YOCl (space group R-3m) by r²SCAN+D4 -> density 4.00 g/cm³, energy above competing phases -106 meV/atom
1.6 µm, 1×10¹⁵ cm⁻³ doped GeSi layer by PBE phonon scattering with HSE06-matched bands in an energy-diffusion equation -> electrons' drift velocity at breakdown 0.795 10⁷ cm/s
MoS2:Ta (N_Ta = 10^20 cm⁻³, T_growth = 1100 °C, anion share = 1) by VASP (PBEsol with hybrid band edges) -> log10 of the holes per cm³ 18.80, acceptor level 0.190 eV, log10 of the solubility per cm³ 20.47, supersaturation -0.310 eV
Li2SiO3 (space group No. 36) by DFT (r2SCAN) -> volume 10 Å³/atom; vs expt.: volume = 9.84 Å³/atom (diffraction)